First-principles data

PET-OMat-S (machine-learned potential) gives Fe2Co3Ni3 (Pmmm) (remark: without LO-TO splitting) a highest optical phonon frequency at Γ of 276 cm⁻¹.

DFT-PBEsol gives CsCl-type CaHg (Pm-3m) (remark: without LO-TO splitting) a highest optical phonon frequency at Γ of 134 cm⁻¹.

DFT-PBEsol predicts that Sn3PtS7Se (#160) (-0.5% uniaxial strain along [0001]) (remark: without LO-TO splitting) has a highest optical phonon frequency at Γ of 336 cm⁻¹.

Measurements on unstrained SnO2 (P42/mnm) find a highest zone-centre phonon of 781 cm⁻¹ (Raman). DFT-PBE gives rutile tin dioxide (#136) (-1.5% uniaxial strain along [001]) (remark: without LO-TO splitting) a highest optical phonon frequency at Γ of 725 cm⁻¹.

PET-OMAD-S (machine-learned potential) predicts that a sheet of Sb2TaNbS8 (-1% biaxial strain in its plane) (remark: without LO-TO splitting) has a highest optical phonon frequency at Γ of 342 cm⁻¹.

DFT-PBE gives the Hg-Cd compound Hg2Cd (#139) (on the lattice of Hf2Cd) (remark: without LO-TO splitting) a highest optical phonon frequency at Γ of 103 cm⁻¹.

Experiment gives NbC (Fm-3m) a zone-centre TO phonon of 17 THz (zone-centre optical mode, TO and LO not distinguished). PET-OMat-S (machine-learned potential) gives niobium monocarbide (#187) (remark: without LO-TO splitting) a highest optical phonon frequency at Γ of 448 cm⁻¹.

DFT-PBE predicts that cubic CsPbBr3 (Pm-3m) (remark: without LO-TO splitting) has a highest optical phonon frequency at Γ of 79 cm⁻¹.

SevenNet-0 (machine-learned potential) predicts that strontium zirconium rhodium oxide (Sr3ZrRhO7) (#107) (remark: without LO-TO splitting) has a highest optical phonon frequency at Γ of 660 cm⁻¹.

MACE-MPA-0 (machine-learned potential) predicts that ruthenium zirconium nitride (Ru2ZrN3) (#164) (remark: without LO-TO splitting) has a highest optical phonon frequency at Γ of 417 cm⁻¹.

PET-MAD-S 1.6 (machine-learned potential) predicts that platinum magnesium selenide (PtMgSe2) (#12) (remark: without LO-TO splitting) has a highest optical phonon frequency at Γ of 256 cm⁻¹.

PBE+D3(BJ) gives Sb2SSeTe (#160) (-0.75% biaxial strain in the (0001) plane) (remark: without LO-TO splitting) a highest optical phonon frequency at Γ of 234 cm⁻¹.

MACE-MPA-0 (machine-learned potential) gives tungsten titanium silicide (WTi3Si4) (#6) (remark: without LO-TO splitting) a highest optical phonon frequency at Γ of 425 cm⁻¹.

SevenNet-0 (machine-learned potential) gives indium gallium aluminum sulfide (InGa2AlS6) (#146) (remark: without LO-TO splitting) a highest optical phonon frequency at Γ of 335 cm⁻¹.

rev-vdW-DF2 gives InPO3 (R3m) (remark: without LO-TO splitting) a highest optical phonon frequency at Γ of 983 cm⁻¹.

DFT-PBEsol gives GaAlAsSb (#156) (remark: without LO-TO splitting) a highest optical phonon frequency at Γ of 355 cm⁻¹.